[PW91] barium titanium oxide (BaTiO3) (space group Pm-3m), nickel atom occupying a titanium lattice site, substituted fraction x = 1/8: calculated largest Eg near the Fermi energy = 0.598 eV, calculated energy separation between the highest filled and lowest empty states = 0.175 eV; vs lab value: undoped BaTiO3 (Pm-3m): band gap = 3.41 eV (thermal gap from high-temperature equilibrium conductivity (above 600 C), conductivity minimum vs PO2)
[hybrid DFT (HSE06)] ordered Ga0.25Al0.75N (space group P-43m), carbon atom occupying a nitrogen lattice site, substituted fraction x = 1/16: calculated largest Eg near the Fermi energy = 3.271 eV, calculated energy separation between the highest filled and lowest empty states = 0.000 eV, total spin magnetic moment of the cell = 1 μB, maximum spin magnetic moment on a single atom = 0.291 μB; vs lab value: Ga0.25Al0.75N (alloy, P63mc): band gap = 5.2 eV (film, doped, 295 K, photoluminescence)
[B3LYP] AsIMg2 (space group P3m1): calculated largest Eg near the Fermi energy = 3.037 eV, calculated energy separation between the highest filled and lowest empty states = 3.037 eV
[HSE06@PBE] O3SSr (space group P21/m): calculated largest Eg near the Fermi energy = 5.925 eV, calculated energy separation between the highest filled and lowest empty states = 5.925 eV
[SCAN] ordered PdTe0.5Se1.5 (space group P21): calculated largest Eg near the Fermi energy = 0.540 eV, calculated energy separation between the highest filled and lowest empty states = 0.540 eV
[HSE06@PBE] ordered MoS1.5Se0.5 (space group Pmm2), neutral selenium self-interstitial, 24 atoms per supercell: calculated largest Eg near the Fermi energy = 0.785 eV, calculated energy separation between the highest filled and lowest empty states = 0.785 eV; vs lab value: MoS1.5Se0.5 (alloy, P63/mmc): optical gap = 1.79 eV (1 layer, photoluminescence)
[DFT-PBE] 4H-CSi (space group P63mc), boron atom occupying a carbon lattice site (site 1 of 2), substituted fraction x = 1/16: calculated largest Eg near the Fermi energy = 1.524 eV, calculated energy separation between the highest filled and lowest empty states = 0.000 eV; vs lab value: undoped CSi (4H, P63mc): band gap = 3.2 eV (298 K)
[DFT-PBEsol] ordered KTa0.5Nb0.5O3 (space group P4/mmm), neutral vacancy on the oxygen sublattice (next to 2 Ta), 30 atoms per supercell (remark: doubtful: the moment doesn't fit the electron count, so bands are partly filled on this k-mesh): calculated largest Eg near the Fermi energy = 1.756 eV, calculated energy separation between the highest filled and lowest empty states = 0.000 eV; vs lab value: undoped KTa0.5Nb0.5O3 (alloy): band gap = 3.6 eV
[PBEsol0] MgZn7O8 (space group Pm), Cu substituting for Zn (site 7 of 7), 14.3% Cu (remark: doubtful: the moment doesn't fit the electron count, so bands are partly filled on this k-mesh): calculated largest Eg near the Fermi energy = 1.248 eV, calculated energy separation between the highest filled and lowest empty states = 0.000 eV, total spin magnetic moment of the cell = 0.500 μB, maximum spin magnetic moment on a single atom = 0.284 μB
[HSE06@PBE] ordered Ge0.5Si0.5S2 (space group I-4), arsenic atom occupying a sulfur lattice site, substituted fraction x = 1/20 (remark: doubtful): calculated largest Eg near the Fermi energy = 1.493 eV
[RPBE] Br2Cl3Cs3IRb3 (space group Cmm2), neutral rubidium self-interstitial, 36 atoms per supercell: calculated largest Eg near the Fermi energy = 4.596 eV, calculated energy separation between the highest filled and lowest empty states = 0.000 eV
[DFT-PBEsol] In2GaAlP4 (space group P3m1), Sn substituting for Al, 1 in 4 (remark: doubtful): calculated largest Eg near the Fermi energy = 0.413 eV; vs lab value: undoped Al0.25Ga0.25In0.5P (alloy, F-43m): band gap = 2.25 eV (disordered alloy, at direct-indirect crossover composition)
[HSE06@PBE] ordered ZrSnS3.5Se0.5 (space group Cm), neutral vacancy on the sulfur sublattice (site 3 of 5), 24 atoms per supercell: calculated largest Eg near the Fermi energy = 0.951 eV, calculated energy separation between the highest filled and lowest empty states = 0.951 eV
[DFT (LDA)] AlSb (space group Cmc21), under +0.5% of biaxial strain in the (11-20) plane: calculated largest Eg near the Fermi energy = 0.958 eV, calculated energy separation between the highest filled and lowest empty states = 0.958 eV; vs lab value: unstrained AlSb (cubic, F-43m): band gap = 1.62 eV (298 K)
[HSE06@PBE] SiGe (space group Cm), neutral Si-on-Ge antisite (site 1 of 5), 30-atom cell: calculated largest Eg near the Fermi energy = 1.222 eV, calculated energy separation between the highest filled and lowest empty states = 1.222 eV; vs lab value: Si0.5Ge0.5 (alloy, amorphous): optical gap = 1.43 eV (film, hydrogenated a-Si,Ge:H, about 50 at.% Ge, magnetron sputtered, Tauc plot)
[PBE+D3(BJ)] CaF2Na2O (space group P4/mmm), potassium atom occupying a calcium lattice site, biaxially strained by +1% in the ordered crystal's own (001) plane, 1 out of 4: calculated largest Eg near the Fermi energy = 2.234 eV, calculated energy separation between the highest filled and lowest empty states = 0.000 eV
[HSE06@PBE] ordered Mg0.25Cd0.75S (space group Amm2), neutral vacancy on the sulfur sublattice (next to 4 Cd), 32 atoms per supercell: calculated largest Eg near the Fermi energy = 2.030 eV, calculated energy separation between the highest filled and lowest empty states = 2.030 eV
[HSE06@PBE] Pb2SSe (space group R-3m): calculated largest Eg near the Fermi energy = 0.980 eV, calculated energy separation between the highest filled and lowest empty states = 0.980 eV; vs lab value: PbS0.5Se0.5 (alloy, Fm-3m): band gap = 0.33 eV (300 K)
[DFT-PBEsol] β-cristobalite O2Si (space group I-42d): calculated largest Eg near the Fermi energy = 5.718 eV, calculated energy separation between the highest filled and lowest empty states = 5.718 eV; vs lab value: O2Si (phase not stated): band gap = 9.0 eV (300 K)
[DFT-PBE] ordered Hf0.5Zr0.5GeO4 (space group C2), neutral hafnium-on-germanium antisite defect (site 2 of 2), 24 atoms per supercell (remark: doubtful: it relaxed to a cell whose proportions differ from the given one's by over 8%): calculated largest Eg near the Fermi energy = 4.025 eV, calculated energy separation between the highest filled and lowest empty states = 4.025 eV
[HSEsol] Si3Se2O4 (space group C2): calculated largest Eg near the Fermi energy = 3.639 eV, calculated energy separation between the highest filled and lowest empty states = 3.639 eV
[DFT-PBEsol] GaGeO7ScSi (space group P1), boron atom occupying a germanium lattice site, substituted fraction x = 1/4: calculated largest Eg near the Fermi energy = 3.339 eV, calculated energy separation between the highest filled and lowest empty states = 0.233 eV
[HSEsol] β-NaS (space group P63/mmc): calculated largest Eg near the Fermi energy = 2.314 eV, calculated energy separation between the highest filled and lowest empty states = 2.314 eV
[DFT (LDA)] barium hydride (BaH2) (space group Fm-3m), strontium atom occupying a barium lattice site, substituted fraction x = 1/16: calculated largest Eg near the Fermi energy = 0.690 eV, calculated energy separation between the highest filled and lowest empty states = 0.690 eV
[hybrid DFT (HSE06)] indium aluminum nitride (InAl5N6) (space group P3m1): calculated largest Eg near the Fermi energy = 2.632 eV, calculated energy separation between the highest filled and lowest empty states = 2.632 eV
[r2SCAN+D3(BJ)-ATM] ordered Zn0.5Cd0.5TiO3 (space group R3), neutral vacancy on the zinc sublattice, 40 atoms per supercell: calculated largest Eg near the Fermi energy = 3.509 eV, calculated energy separation between the highest filled and lowest empty states = 0.000 eV
[PBE+D3(BJ)] zinc oxide (ZnO) (space group F-43m), chlorine atom occupying an oxygen lattice site, 6.25% Cl doping: calculated largest Eg near the Fermi energy = 0.848 eV, calculated energy separation between the highest filled and lowest empty states = 0.000 eV; vs lab value: undoped ZnO (zinc blende, F-43m): band gap = 3.27 eV
[DFT-PBEsol] ordered InAl0.5Ga0.5O3 (space group P-6m2), neutral vacancy on the indium sublattice, 30 atoms per supercell: calculated largest Eg near the Fermi energy = 1.912 eV, calculated energy separation between the highest filled and lowest empty states = 0.000 eV
[HSE06@PBE] ordered W0.25Mo0.75SSe (space group Cm), neutral vacancy on the selenium sublattice (site 4 of 4), 24 atoms per supercell: calculated largest Eg near the Fermi energy = 0.582 eV, calculated energy separation between the highest filled and lowest empty states = 0.582 eV
[DFT-PBEsol] Ge5S2Te3 (space group Cm): calculated largest Eg near the Fermi energy = 0.416 eV, calculated energy separation between the highest filled and lowest empty states = 0.416 eV
[HSE06@PBE] ordered Ge0.25Si0.75O2 (space group Cmmm): calculated largest Eg near the Fermi energy = 5.412 eV, calculated energy separation between the highest filled and lowest empty states = 5.412 eV
[HSE06@PBE] Mg4CdZnO6 (space group P2/m), neutral O vacancy (site 3 of 4), 24-atom cell: calculated largest Eg near the Fermi energy = 1.805 eV, calculated energy separation between the highest filled and lowest empty states = 1.107 eV